Computed values

When a (100)-oriented surface of barium trisulfide (BaS<sub>3</sub>) [Aea2] (10.3 Å slab) is calculated with r2SCAN+D4, the surface energy is 0.4 J/m2.

When CoPt<sub>2</sub>Al<sub>4</sub> (0001) [R-3m] (6.8 Å slab) is calculated with HSE06 (remark: doubtful: the average over energy may be far from the value at the Fermi level itself, and can even change the other way), the electronic density of states near the Fermi level (within about 0.2 eV) is 0.194 states/eV per atom.

We ran HSE06 on neutral Pt<sub>Ti</sub> (site 1 of 2) in Ti<sub>2</sub>SnPtS<sub>8</sub> [P3m1] (36-site supercell) and found that its calculated widest gap in the density of states around E<sub>F</sub> is 0.977 eV and its calculated HOMO-LUMO energy gap ΔE<sub>HL</sub> is 0.977 eV.

When Mg<sub>2</sub>Si<sub>3</sub>O<sub>8</sub> [C2/m] is calculated with PBEsol, the lowest zone-center optical phonon frequency (negative if imaginary) is 260.2 cm⁻¹.

When Cr4AlTe8 [F-43m] is calculated with HSE06, the calculated band gap is 0.0 eV.

When Bi<sub>3</sub>GaO<sub>6</sub> [P2<sub>1</sub>/c] is calculated with PBEsol, the Voigt–Reuss–Hill shear modulus is 49.18 GPa, the VRH-averaged elastic modulus E is 130.8 GPa, the isotropic Poisson ratio (VRH) is 0.330, the longitudinal wave speed c<sub>L</sub> in a polycrystal is 4.508 km/s and the transverse elastic wave velocity in the polycrystal is 2.271 km/s.

We ran r²SCAN on a (001) film of sodium antimony disulfide (NaSbS<sub>2</sub>) (thickness ≈ 11 Å) and found that its ionization potential is 4.7 eV.

We ran r2SCAN+D4 on Cu<sub>2</sub>SiS<sub>3</sub> [Imm2] (remark: doubtful) and found that its hole effective mass m<sub>h</sub>* harmonically averaged over directions is 1.187 m_e.

When V<sub>3</sub>CrAl<sub>2</sub>C<sub>2</sub> [P3m1] is calculated with r²SCAN, the electronic density of states near the Fermi level (within about 0.2 eV) is 0.572 states/eV per atom.

When Ag<sub>Hg</sub> in stannite Cu<sub>2</sub>HgSiTe<sub>4</sub> [I-42m] (1 in every 5 substituted) is calculated with r²SCAN, the calculated widest gap in the density of states around E<sub>F</sub> is 0.404 eV and the calculated HOMO-LUMO energy gap ΔE<sub>HL</sub> is 0.000 eV.

We ran HSEsol on ordered Hg<sub>0.5</sub>Zn<sub>0.5</sub>S [Pmc2<sub>1</sub>] and found that its calculated smallest valence-to-conduction band gap at the same k-point is 1.498 eV and its hole effective mass m<sub>h</sub>* harmonically averaged over directions is 0.350 m_e.

We ran r²SCAN on the (001) surface of Cu2InSn [Pmmn] (14.3 Å film) and found that its electronic density of states near the Fermi level (within about 0.2 eV) is 0.360 states/eV per atom.

When Fr<sub>4</sub>IrO<sub>4</sub> [C2/m] is calculated with r²SCAN (remark: not the ground state), the length of lattice vector a is 10.82 Å, the b-axis lattice constant is 6.811 Å and the cell length c is 6.965 Å.

We ran rev-vdW-DF2 on a sheet of germanium monosulfide (GeS) [P6<sub>3</sub>mc] (1-layer slab) and found that its calculated smallest valence-to-conduction band gap at the same k-point is 2.732 eV. Measurements on bulk GeS (Pnma) find a smallest direct gap of 1.59 eV (single crystal, 295 K, photoreflectance).

We ran r2SCAN+SOC on Pd<sub>2</sub>In (010) [Pnma] (8.4 Å slab) and found that its surface energy is 1.3 J/m2.

We ran PBEsol on a (10-11) film of Mg<sub>8</sub>Ag<sub>6</sub>Sn (slab thickness of about 13 Å, surface indexed in the ordered cell) and found that its electronic density of states near the Fermi level (within about 0.2 eV) is 0.409 states/eV per atom.

We ran MACE-MPA-0 (machine-learned potential) on Mg<sub>Cd</sub> in orthorhombic cadmium diphosphide (1 in every 8 substituted) and found that its substitution energy E<sub>sub</sub> is -0.6 eV.

When Ta<sub>Sn</sub> (5-fold site) in ZrSnS<sub>2</sub>Se<sub>2</sub> [Cm] (1 in every 4 substituted) is calculated with PBEsol, the substitution energy E<sub>sub</sub> is -1.8 eV.

When Ti substituting for Mo (next to 4 Mo, 2 Ta and 2 W) in Ta2W3Mo3 [Pmm2] (1 in 12) is calculated with r²SCAN, the substitution energy E<sub>sub</sub> is -0.1 eV.

We ran SevenNet-l3i5 (machine-learned potential) on Nb<sub>2</sub>TiC<sub>3</sub> [C2/m] and found that its volume per atom is 11 A^3/atom.

We ran BEEF-vdW on the (101) surface of Fe6Co [I4/mmm] (8.3 Å film) and found that its calculated band gap is 0.0 eV.

We ran optPBE-vdW on Sc<sub>4</sub>CuC<sub>2</sub>Sb [P-6m2] and found that its electronic density of states near the Fermi level (within about 0.4 eV) is 0.500 states/eV per atom.

When Mo<sub>2</sub>Ga<sub>2</sub>C [P6<sub>3</sub>/mmc] is calculated with HSEsol, the electronic density of states near the Fermi level (within about 0.4 eV) is 0.309 states/eV per atom.

We ran PET-OMat-S (machine-learned potential) on In<sub>Au</sub> (next to 10 Ag and 2 Au) in Au<sub>3</sub>Ag<sub>7</sub> [P-1] (1 in every 9 substituted) and found that its substitution energy E<sub>sub</sub> is -0.1 eV.

We ran PBEsol on a neutral In vacancy (site 2 of 2) in TlIn4I5 [C2/m] (30-atom cell, from the pure elements) and found that its E<sub>f</sub> is 0.5 eV.

We ran PET-OMat-S (machine-learned potential) on Zr<sub>Cd</sub> in cadmium telluride (CdTe) (1 in every 16 substituted) and found that its substitution energy E<sub>sub</sub> is 0.7 eV.

We ran LDA on the (100) surface of GeTe [P4/m] (11.1 Å film) and found that its calculated band gap is 0.4 eV. When bulk GeTe (R3m) is measured, the optical gap is 0.8 eV (crystalline, approximate absorption edge, probably Burstein-shifted above the true gap).

When ordered RhAs<sub>0.5</sub>Sb<sub>0.5</sub> (001) [P2<sub>1</sub>/c] (14.4 Å slab) is calculated with r²SCAN, the electronic density of states near the Fermi level (within about 0.2 eV) is 0.610 states/eV per atom.

We ran HSE06 on Pb<sub>2</sub>OF<sub>2</sub> [P4<sub>2</sub>/nmc] and found that its heat of formation is -1.9 eV/atom.

When In<sub>Zn</sub> (site 1 of 3) in Hg<sub>2</sub>Zn<sub>3</sub>Se<sub>3</sub>Te<sub>2</sub> [Cm] (1 in every 9 substituted) is calculated with HSE06 (remark: doubtful: it includes the strain energy of another functional's geometry), the substitution energy E<sub>sub</sub> is 1.3 eV.

When HfCo<sub>2</sub> [Fd-3m] is calculated with PBEsol, the electronic density of states near the Fermi level (within about 0.4 eV) is 1.286 states/eV per atom.

When neutral S<sub>Se</sub> (site 3 of 3) in In<sub>3</sub>GaSe<sub>3</sub>S [R3m] (32-site supercell) is calculated with r2SCANh, the calculated widest gap in the density of states around E<sub>F</sub> is 1.383 eV and the calculated HOMO-LUMO energy gap ΔE<sub>HL</sub> is 1.383 eV.